Simulation summary

Within PBEsol+DMFT, Y2Cr3Al in R-3m is found to have a largest persistent d-electron local moment in the paramagnet of 0.991 μ_B, a maximum short-time (τ = 0) d-shell moment of 2.333 μ_B and a quasiparticle mass enhancement factor m*/mb of 1.686. A (100) slab of Pt2Cu5Ge in Pbam (10.5 Å film) was studied in DFT-HSE06, where its theoretical E_gap equals 0.00 eV. Within r²SCAN+rVV10, Te substituting for Sn (Te_Sn) (3-fold site) in Sn3O4 in P21/c (1 in 12) is found to have a substitution energy of 3.04 eV. Within DFT-HSE06, a (010) slab of ordered Ba0.2Sr0.8O in C2/m (3.7 Å film) is found to have a theoretical minimum direct band gap of 2.942 eV. Within WC, Sn2HgSe3 in C2/c (remark: doubtful: it includes the strain energy of another functional's geometry) is found to have a ΔHf of -0.27 eV per atom. rutile-type RuO2 was studied in MACE-MPA-0 (machine-learned potential), where its mean atomic volume equals 11.0 Å³/atom. In experiments on RuO2 (P42/mnm), the volume is 10.46 Å³/atom (diffraction). Within mBEEF, Zn3Ta2O8 in C2/c (remark: doubtful: it includes the strain energy of another functional's geometry) is found to have a ΔHf of -2.40 eV per atom. SrCa2Nb3O9 in P-3m1 was studied in optPBE-vdW, where its mean atomic volume equals 13.2 Å³/atom.